Computed values

We ran PBEsol on ordered FeSn0.5Ge0.5 (#187) and found that its calculated VBM–CBM gap is 0.00 eV.
When a two-dimensional crystal of SnS2 is calculated with r2SCAN, the electron affinity is 5.25 eV.
We ran PBEsol on Mg3GeZn2O6 (#156) and found that its harmonic mean of the directional hole effective masses is 2.851 m_e.
When Ho3DyMn4P4 (Pmmn) is calculated with PBE, the cell volume per atom is 17.2 Å^3/atom.
When Ag2HgSn (F-43m) is calculated with PET-OMAD-S (machine-learned potential), the lowest zone-center optical phonon frequency (negative if imaginary) is 67.79 cm^-1.
We ran optB88-vdW on ordered Sc0.5In0.5N (#156) (remark: doubtful: it includes the strain energy of another functional's geometry) and found that its ΔHf is -1.00 eV/atom.
We ran HSE06@PBE on alpha-LiAlO2 (external pressure of 6 GPa) and found that its calculated VBM–CBM gap is 8.44 eV.
Measurements on Na2MoO4 (Fd-3m) find a volume of 13.50 Å³/atom (298 K, diffraction). We ran r2SCAN on Na2MoO4 (#227) and found that its cell volume per atom is 13.3 Å^3/atom.
When GeSi2O6 (#21) is calculated with PBE (remark: doubtful: it includes the strain energy of another functional's geometry), the ΔHf is -2.25 eV/atom.
We ran GFN1-xTB (tight binding) on AgCuCl2 (#156) ((0001) in-plane biaxial strain of +1.2%) (remark: doubtful) and found that its harmonic mean of the directional hole effective masses is 3.877 m_e.
We ran PBE on PbZnSSe (P3m1) (on the lattice of PbCdSSe) and found that its calculated VBM–CBM gap is 0.24 eV.
We ran PBEsol on HfTi2NbSi4 (#47) ((001) in-plane biaxial strain of +2.4%) and found that its electronic DOS in a window of about ±0.2 eV centered on the Fermi energy is 0.595 states/eV per atom.
We ran GFN1-xTB (tight binding) on TaSi4C5 (P3m1) and found that its electronic DOS in a window of about ±0.2 eV centered on the Fermi energy is 0.323 states/eV per atom, its Voigt–Reuss–Hill shear modulus is 96.02 GPa, its Hill Young's modulus EH is 245.4 GPa, its elastic stiffness c11 is 341.6 GPa, its elastic stiffness c12 is 119.7 GPa and its elastic stiffness c13 is 88.89 GPa.
When Hf4WSi5 (R-3m) is calculated with PBE, the electronic DOS in a window of about ±0.2 eV centered on the Fermi energy is 0.276 states/eV per atom.
When Li2ZrMoO6 (R3) is calculated with PBE, the electron band mass is 2.80 m_e.
When NbNi9Ga2 (#123) ((001) in-plane biaxial strain of +1%) is calculated with PBEsol, the lattice parameter a is 3.612 Å, the cell length c is 10.44 Å, the theoretical density is 9.277 g/cc, the average nearest-neighbor distance is 2.494 Å, the distance from niobium to the closest atom in its first coordination shell is 2.537 Å and the longest Nb bond length in the first coordination shell is 2.554 Å.
When CoSi (B20, P213) is measured, the density is 6.5 g/cm³. When CoSi (#194) is calculated with PBEsol, the theoretical density is 6.007 g/cc, the average nearest-neighbor distance is 2.295 Å, the lattice parameter a is 3.342 Å, the cell length c is 4.975 Å and the shortest interatomic distance involving Co is 2.295 Å.
We ran PET-MAD-S 1.6 (machine-learned potential) on Sr2NF (#166) and found that its Voigt–Reuss–Hill shear modulus is 41.44 GPa, its Hill Young's modulus EH is 100.2 GPa, its elastic stiffness c11 is 121.6 GPa, its elastic stiffness c12 is 32.41 GPa, its elastic stiffness c13 is 25.45 GPa and its elastic stiffness c33 is 107.4 GPa.
When AsTe (Fm-3m) is calculated with PBE (remark: doubtful), the electronic DOS in a window of about ±0.2 eV centered on the Fermi energy is 0.573 states/eV per atom and the average Fermi velocity is 14.28 10⁵ m/s.
We ran PBE on Sc2TiBiO6 (R3) and found that its calculated VBM–CBM gap is 0.26 eV.
We ran AM05 on LiPbTiH6 (#119) and found that its magnetic moment is 0.05 μB/atom.
We ran PBEsol on ordered Hf0.5Zr0.5O2 (#115) (at the lattice parameters of HfTiO4) and found that its average nearest-neighbor distance is 2.052 Å and its ⟨d⟩ from the Zr site to its 4 NNs is 2.053 Å.
We ran PET-OMat-S (machine-learned potential) on ZnSiO3 (#72) (ε_[001] = +2.4%, uniaxial) and found that its energy difference ΔE with respect to the unstrained lattice is 4.317 meV/atom and its σ_uniaxial (tensile > 0) is 4.098 GPa.
We ran LDA on γ-Li3AsO4 (#62) (remark: doubtful) and found that its harmonic mean of the directional hole effective masses is 4.243 m_e.
We ran TPSS on antifluorite Mg2Ge (#225) and found that its cell volume per atom is 21.7 Å^3/atom.
We ran PBEsol on In2GaSb3 (#156) and found that its Voigt–Reuss–Hill shear modulus is 21.91 GPa, its Hill Young's modulus EH is 56.52 GPa, its elastic stiffness c11 is 77.15 GPa, its elastic stiffness c12 is 30.13 GPa, its elastic stiffness c13 is 26.23 GPa and its elastic stiffness c33 is 83.87 GPa.
We ran PBEsol on SnAsGe2 (#25) and found that its cell volume per atom is 20.8 Å^3/atom.
When ZrTa5C6 (#164) is calculated with PET-OMat-S (machine-learned potential), the cell volume per atom is 11.5 Å^3/atom.
We ran PBE on Ga5AlP6 (#8) and found that its distance from phosphorus to the closest atom in its first coordination shell is 2.379 Å and its longest P bond length in the first coordination shell is 2.387 Å.
We ran PBEsol on half-Heusler TiPtSn ((001) in-plane biaxial strain of -3%) (remark: without LO-TO splitting) and found that its maximum zone-center phonon frequency (no LO-TO splitting) is 241 cm^-1.
When hcp Zn (#194) ((11-20) in-plane biaxial strain of +0.75%) is calculated with PBEsol, the electronic DOS in a window of about ±0.2 eV centered on the Fermi energy is 0.185 states/eV per atom, the average Fermi velocity is 14.31 10⁵ m/s, the energy difference ΔE with respect to the unstrained lattice is 0.585 meV/atom and the mean in-plane stress σ∥ (positive = tensile) is 1.503 GPa.
We ran PBE on Mn2CdZn (P4/mmm) (remark: doubtful) and found that its ⟨d⟩ from the Cd site to its 14 NNs is 3.005 Å.